| compound | symmetry | system | method | result | measured |
|---|---|---|---|---|---|
| Ga2AsP | No. 8 | uniaxially strained by -1% along [001] | GFN1-xTB (tight binding) | volume per atom 23.0 Å^3/atom | - |
| B2 MgLi | No. 221 | - | MACE-MPA-0 (machine-learned potential) | bulk modulus B 24 GPa | - |
| rutile vanadium dioxide | No. 136 | +2.4% biaxial strain parallel to (110) | PBE+rVV10L | total magnetic moment per atom 0.33 Bohr magnetons per atom | - |
| CuGaAl | R-3m | - | DFT-PBEsol | mass density 5.623 g cm⁻³; average distance from each atom to its closest neighbor 2.480 Å; a 4.063 Å; c 19.86 Å; ⟨d_NN⟩ (Cu site, 8-fold coordination) 2.486 Å | - |
| Rb2K2Mn3O5 | No. 2 | - | PBE+U | volume per atom 18.7 Å^3/atom | - |
| SrCa3Si8 | No. 21 | uniaxially strained by -1.2% along [010] | PET-OMat-S (machine-learned potential) | total energy per atom referenced to zero strain 1.478 meV per atom; uniaxial stress (+ tensile, − compressive) -1.848 GPa | - |
| NbVN2 | No. 25 | -0.8% biaxial strain parallel to (001) | SevenNet-l3i5 (machine-learned potential) | frequency of the lowest Γ-point optical mode (negative values denote imaginary frequencies) -99.13 cm⁻¹ | - |
| iron(III) tantalate | No. 14 | uniaxially strained by +1.2% along [100] | DFT-PBE | calculated smallest valence-to-conduction band gap at the same k-point 0.573 eV | - |
| GeSiCSn | No. 25 | - | DFT-PBEsol | a 3.236 Å; b lattice parameter 3.967 Å; c 5.550 Å; mass density 5.394 g cm⁻³; average distance from each atom to its closest neighbor 2.112 Å; minimum first-shell distance around C 1.901 Å | - |
| Pb2SbVO6 | No. 38 | uniaxially strained by -1% along [010] | DFT-PBEsol | total magnetic moment per atom 0.15 Bohr magnetons per atom | - |
| hexagonal mercury(II) oxide | No. 152 | - | DFT (LDA) | formation energy per atom -0.70 eV/atom | formation enthalpy -21.4 kcal/mol (hexagonal, 298 K) |
| WMoS4 | - | sheet | HSE06@PBE | IP 5.99 eV | - |
| GeO2 | I41/amd | - | rigid-ion Morse (force field) | energy relative to the P6222 phase -2.53 meV per atom | - |
| MoCoB | No. 62 | +1% biaxial strain parallel to (010) | LAK | volume per atom 10.5 Å^3/atom | unstrained MoCoB (Pnma): volume 10.26 Å³/atom (diffraction) |
| olivine-type lithium nickel phosphate | - | - | PBE+U | max. atomic spin moment m_s 1.810 μ_B | ordered moment 2.2 μB (olivine, for Ni) |
| Sn3S4Se2 | No. 8 | -2.25% biaxial strain parallel to (001) | PET-OMAD-S+D3(BJ) (machine-learned potential) | total energy per atom referenced to zero strain 9.740 meV per atom; average in-plane stress (σ_xx + σ_yy)/2 (tensile > 0) -3.340 GPa | - |